r²SCAN gives Li₂SrGeSe₄ (I4̄2m, No. 121) (under 2 GPa pressure) a computed energy band gap of 1.62 eV.
r²SCAN gives Ti₂NbAl₉ (C2/m, No. 12) a volume per atom of 15.7 Å³ per atom.
r²SCAN predicts that NbWNi₂Rh₂ (Imm2, No. 44) has a ΔH_f of -0.06 eV per atom.
LDA predicts that Hf2Mn4Al3 (P-3m1) has a net spin moment of 0.33 μB per atom.
PBEsol predicts that Nb₄VC₃ (P6₃/mmc, No. 194) (in the unit cell of Nb₄AlC₃) has a net spin moment of 0.29 μB per atom.
r²SCAN gives PbZnSeTe (P3m1) (on the lattice of PbCdSeTe) an average nearest-neighbor distance ⟨d_NN⟩ of 2.772 Å and an average Zn-site bond length (4 nearest neighbors) of 2.659 Å.
Experiment gives unstrained ZnSiP2 (I-42d) a hole mass of 0.4 m_e. GLLB-SC gives chalcopyrite zinc silicon diphosphide (-2.4% equibiaxial strain in (110)) a hole eff. mass (directional harmonic avg.) of 0.320 mₑ.
PBEsol predicts that Cd3S2Se (R3m) has a hole eff. mass (directional harmonic avg.) of 0.249 mₑ.
When unstrained V2O3 (C2/c) is measured, the band gap is 0.6 eV (at an unstated temperature). PBEsol predicts that corundum-type V2O3 (R-3c) (+3% uniaxial strain along [11-20], other dimensions held) has a computed energy band gap of 0.00 eV.
optPBE-vdW predicts that AgAuGa2Se4 (Fmm2) (remark: doubtful: it includes the strain energy of another functional's geometry) has a configurational energy (I4̄ ordering taken as zero) of 28.57 meV/atom.
r²SCAN predicts that HfTaNbN₃ (P3m1, No. 156) has an average DOS within approximately ±0.2 eV of the Fermi level of 0.402 states/eV per atom.
PBEsol gives BeCdHgS3 (Cm) (remark: doubtful) a static k value of 12.4.
HSE06 predicts that Ca₂AgPt₃ (R3̄m, No. 166) has a ΔH_f of -0.81 eV per atom.
mBJ gives SrAl2ZrO6 (P4/mmm) a hole eff. mass (directional harmonic avg.) of 0.942 mₑ.
PET-OMAD-S (machine-learned potential) gives HfSn₂TiS₈ (C2/m, No. 12) a min. optical phonon freq. at Γ (imag. as negative) of 36.16 cm⁻¹.
PBEsol+DMFT predicts that Lu₅FeAg₄ (P4/mmm, No. 123) (in the unit cell of Sc₅FeAg₄) has a largest screened d-shell local moment in the paramagnetic phase of 0.268 Bohr magnetons, a largest instantaneous d-shell moment m_inst of 1.658 Bohr magnetons and a mass enhancement factor of 1.074.